Simulation summary

crystal; symmetry; functional; result; measured
ScTaCN; P4/nmm, tetragonal; r²SCAN+rVV10; volume per atom 11.1 Å3/atom; -
Pd₂AuBi; Fm3̄m, cubic; r²SCAN, for the best-conducting or the mean polarisation; lowest plasmon energy ħω_p (highest-conductivity or averaged polarization) 11.29 eV; -
Sr₂PdC₃; P3̄m1, trigonal; DFT-r2SCAN; formation energy per atom -0.27 eV atom⁻¹; -
Sn₂SeS; P4/mmm, tetragonal; r²SCAN+rVV10; formation energy per atom -0.42 eV atom⁻¹; -
ZnTe; P4₂/mnm, tetragonal; r²SCAN+rVV10; formation energy per atom -0.47 eV atom⁻¹; ZnTe (cubic, F-43m): formation enthalpy = -120 kJ/mol, or -0.622 eV/atom
CsScSn₂O₆; Immm, orthorhombic; r²SCAN+rVV10; magnetic moment 0.00 Bohr magnetons per atom; -
CaPd₂Si₂; I4/mmm, tetragonal; r²SCAN, from the Fermi surface; directionally averaged Drude plasma energy 5.30 eV; -
LiYPt₂As₂; P6₃/mmc, hexagonal; DFT-r2SCAN; "density 10.08 g cm⁻³; decomposition energy ΔEd (compound minus competing phases) 43 meV/atom; crystal binding energy relative to isolated atoms 4.79 eV atom⁻¹; Fermi-level density of states 0.32 per eV per atom"; -
Hf₂TcAl; Fm3̄m, cubic; DFT-r2SCAN; magnetic moment 0.00 Bohr magnetons per atom; -
paraelectric SbSI; -; an independent-particle absorption spectrum (r²SCAN, shifted to HSE06's gap); "IPA optical dielectric constant 9.81; calculated blueshift of the optical absorption onset from the electronic band gap 0.14 eV"; SbSI (phase not stated): electronic permittivity = 10 (along c, 295 K)
trigonal Ti₂C; R3̄m, rhombohedral; DFT-r2SCAN; volume per atom 13.2 Å3/atom; -
monoclinic AlNbO₄; -; PBEsol, fully quasi-harmonic; average linear CTE at 300 K from full quasi-harmonic PBEsol calculations 3.6 ppm/°C; -
WP; I4₁md, tetragonal; DFT-PBEsol; volume per atom 14.3 Å3/atom; WP (Pnma): volume = 14.39 Å³/atom (diffraction)
Rb₂AgScF₆; Fm3̄m, cubic; r²SCAN+rVV10; volume per atom 16.8 Å3/atom; -
CaNbB4; P6/mmm; DFT-PBEsol; magnetic moment 0.00 Bohr magnetons per atom; -
LiCaBi₂I; P4/nmm, tetragonal; r²SCAN+rVV10; formation energy per atom -0.88 eV atom⁻¹; -
Ca₂NiO₄; Pbam, orthorhombic; r²SCAN+U; volume per atom 11.6 Å3/atom; -
ZnSiO₃ ilmenite; -; DFT-r2SCAN; "κL (avg., isotopically pure, 300 K, r2SCAN-BTE) 12.91 W/m-K; four-phonon contribution to the total scattering rate of heat-carrying phonons at 300 K (BTE, r2SCAN) 8 %"; -
Li5NCl2; R-3m; r²SCAN+rVV10; calculated smallest direct band-gap energy Eg,dir 2.67 eV; -
Li5Si2; R-3m; r²SCAN+rVV10; "spin polarization P of the electric current (P < 0 for minority spin) 0.0 %; root mean square Fermi velocity 8.78 10⁵ m/s; smallest principal plasma frequency 4.12 eV; ρ × λ 21.6 10⁻¹⁶ Ω m²; ρλ along the best axis 20.4 10⁻¹⁶ Ω m²; ρ0λ along the worst transport axis 24.4 10⁻¹⁶ Ω m²"; -
NbOI₃; C2, monoclinic; DFT-HSE06; calculated band-gap energy 1.41 eV; -
LaPtCd; P6̄2m, hexagonal; DFT-r2SCAN; "density 10.39 g cm⁻³; decomposition energy ΔEd (compound minus competing phases) -13 meV/atom; crystal binding energy relative to isolated atoms 4.51 eV atom⁻¹; Fermi-level density of states 0.75 per eV per atom"; -
SrPtAs; P63/mmc; DFT-PBEsol; formation energy per atom -1.00 eV atom⁻¹; -
NbOF₃; Cm, monoclinic; r²SCAN+rVV10; "density 4.30 g cm⁻³; decomposition energy ΔEd (compound minus competing phases) 66 meV/atom"; -
SrGa4O7; C2/c; DFT-r2SCAN; calculated band-gap energy 3.21 eV; -
Na2HgSe2; Ibam; r²SCAN+rVV10; "density 5.22 g cm⁻³; crystal binding energy relative to isolated atoms 2.52 eV atom⁻¹"; -
CeOs4P12; Im-3; DFT-PBEsol; "average linear CTE at 300 K from full quasi-harmonic PBEsol calculations 5.9 ppm/°C; proportion of the expansion from γ > 0 modes offset by γ < 0 modes at 300 K in PBEsol 0.0 %"; -
NaCaBiSe₃; C2/m, monoclinic; r²SCAN+rVV10; magnetic moment 0.00 Bohr magnetons per atom; -
Cs2CaSnCl6; Fm-3m; DFT-HSE06; calculated band-gap energy 4.46 eV; -
AsTeI; Pmn2₁, orthorhombic; r²SCAN+rVV10; calculated smallest direct band-gap energy Eg,dir 0.66 eV; -
ZnSbAs; Pna2₁, orthorhombic; r²SCAN+D4; formation energy per atom -0.14 eV atom⁻¹; -
KLiBr₂; Fd3̄m, cubic; r²SCAN+rVV10; "density 3.15 g cm⁻³; decomposition energy ΔEd (compound minus competing phases) 50 meV/atom; crystal binding energy relative to isolated atoms 3.18 eV atom⁻¹"; -